crystal	space group	system	theory	remark	result	experiment
YAlO<sub>3</sub> perovskite	-	-	DD-PBE0	-	calculated lowest direct bandgap 8.015 eV	-
MgGa2S4	R3m	-	MS1	-	V/N 19.6 Å³ per atom	MgGa2S4 (C2/c): volume 20.81 Å³/atom (diffraction)
Na<sub>2</sub>AgTlF<sub>6</sub>	R3	at a pressure of 7.5 GPa	HSE06 hybrid DFT	-	calculated band gap 2.77 eV	-
Ni<sub>2</sub>HfGe<sub>2</sub>	I4/mmm	-	r2SCAN meta-GGA	-	E<sub>form</sub> -0.49 eV atom⁻¹	-
VPtS<sub>3</sub>Se	P3m1	opposite spins on successive (10-10) layers	r2SCAN+D3(BJ)	-	magnetic moment per atom 0.00 μB per atom	-
LaSnO<sub>2</sub>Br	Cm	-	HSE06 hybrid DFT	doubtful: it includes the strain energy of another functional's geometry	total energy with respect to the I4mm-ordered phase 21.97 meV per atom	-
HfTiZr<sub>2</sub>Pt<sub>2</sub>Si<sub>6</sub>	Cm	fixed HfTiZr<sub>2</sub>Ni<sub>2</sub>Si<sub>6</sub> cell	DFT (PBEsol)	-	average nearest-neighbor distance ⟨d<sub>NN</sub>⟩ 2.555 Å; mean bond length between the Pt site and its 10 nearest neighbours 2.738 Å	-
HfTiRuNi	P4mm	-	HSE06 hybrid DFT	doubtful: it includes the strain energy of another functional's geometry	E<sub>form</sub> -0.63 eV atom⁻¹	-
ScHfIn<sub>4</sub>	F-43m	-	PET-OMAD-S (machine-learned potential)	-	B<sub>0</sub> 82 GPa	-
Al<sub>2</sub>V<sub>3</sub>Mo<sub>2</sub>	R-3m	-	r2SCAN+SOC	-	near-Fermi-level density of states (DOS, window half-width ≈ 0.2 eV) 0.669 states/eV per atom	-
HfZrTiSe<sub>6</sub>	Cm	under uniaxial strain of +2% in the [100] direction	HSE06+D3	-	lattice parameter a 19.51 Å; length of lattice vector b 3.680 Å; c-axis length 6.226 Å; volumetric mass density 5.880 g/cm^3; average nearest-neighbor distance ⟨d<sub>NN</sub>⟩ 2.612 Å; shortest center-to-vertex distance in the Zr coordination polyhedron 2.668 Å	-
C<sub>6</sub>H<sub>9</sub>N<sub>3</sub>S<sub>2</sub>	P2<sub>1</sub>	ε<sub>biax</sub> = +1.2% in the (001) plane	r2SCAN+D3(BJ)	-	CBM effective mass 2.57 mₑ	-
C<sub>6</sub>H<sub>14</sub>Te<sub>5</sub>	C2	at a pressure of 3 GPa	MS-B86bl	-	calculated band gap 2.22 eV	-
NbS	I4<sub>1</sub>md	-	r2SCAN meta-GGA	-	E<sub>form</sub> -1.09 eV atom⁻¹	-
SnPt<sub>2</sub>S<sub>2</sub>Se<sub>4</sub>	P3m1	under uniaxial strain of +2.4% in the [1-100] direction	vdW-DF	-	near-Fermi-level density of states (DOS, window half-width ≈ 0.2 eV) 0.114 states/eV per atom	-
Zr<sub>3</sub>ReAl<sub>3</sub>Si<sub>2</sub>	P-62m	-	HSE06 hybrid DFT	-	V/N 17.2 Å³ per atom	-
In<sub>3</sub>Ga<sub>2</sub>Sb<sub>5</sub>	I-4m2	-	HSE06 hybrid DFT	-	calculated band gap 0.31 eV	-
NaCl-type CdSe	-	shear strain of +3.6% between the [110] and [001] directions	HSE06 hybrid DFT	doubtful	calculated lowest direct bandgap 1.640 eV	unstrained CdSe (hexagonal, P63mc): band gap 1.7 eV
Pd<sub>7</sub>PbP<sub>2</sub>	I4/mmm	-	DFT (PBEsol)	-	V/N 15.5 Å³ per atom	-
Sr3Ca3Sn10	C2	-	r2SCAN meta-GGA	-	E<sub>form</sub> -0.58 eV atom⁻¹	-
Y3NbO7	Pnma	-	r2SCAN meta-GGA	-	transverse acoustic velocity v<sub>T</sub> in polycrystalline form 3.837 km/s; Debye temperature Θ<sub>D</sub> from the average sound velocity 536.9 K	-
CO<sub>2</sub>	Pnma	at a pressure of 4 GPa	HSE06+D3	doubtful: two programs disagree under rVV10	lattice parameter a 8.537 Å	-
MoRu<sub>8</sub>	I4/mmm	-	r2SCAN meta-GGA	-	near-Fermi-level density of states (DOS, window half-width ≈ 0.2 eV) 1.026 states/eV per atom	-
ZrTi4Se10	P-3m1	at 3 GPa	r2SCAN+D3(BJ)	-	calculated band gap 0.00 eV	-
K<sub>6</sub>AsBi	P-6m2	-	SevenNet-l3i5 (machine-learned potential)	-	lowest q = 0 optical phonon frequency ν<sub>opt</sub> (minus sign if imaginary) 20.16 cm⁻¹	-
Ba4Bi2Se	I4/mmm	-	HSE06 hybrid DFT	-	volumetric mass density 5.265 g/cm^3; average nearest-neighbor distance ⟨d<sub>NN</sub>⟩ 3.226 Å; lattice parameter a 5.980 Å; c-axis length 18.45 Å; mean bond length between the Se site and its 5 nearest neighbours 3.059 Å	-
Ti<sub>5</sub>TeS<sub>3</sub>	Cm	fixed Zr<sub>5</sub>TeS<sub>3</sub> cell	r2SCAN meta-GGA	doubtful: a control may not isolate what it is meant to, or may not be quite as described	near-Fermi-level density of states (DOS, window half-width ≈ 0.2 eV) 0.691 states/eV per atom	-
MgRhF6	P3	-	r2SCAN meta-GGA	-	E<sub>form</sub> -2.46 eV atom⁻¹	-
ZrTe2	R-3m	-	rev-vdW-DF2	-	V/N 30.4 Å³ per atom	-
Cs<sub>4</sub>TiO<sub>4</sub>	C2/m	-	MACE-MPA-0 (machine-learned potential)	doubtful: it relaxed to a cell whose proportions differ from the given one's by over 8%	B<sub>0</sub> 16 GPa	-
Ba<sub>2</sub>UMgS<sub>6</sub>	Fm-3m	-	DFT (PBEsol)	-	lowest q = 0 optical phonon frequency ν<sub>opt</sub> (minus sign if imaginary) -93.30 cm⁻¹	-
Li2MgNi3H9	P-3m1	-3% biaxial strain in the (0001) plane	PET-OMat-S (machine-learned potential)	-	energy difference ΔE with respect to the unstrained lattice 7.566 meV per atom; mean in-plane stress (negative in compression) -5.622 GPa	-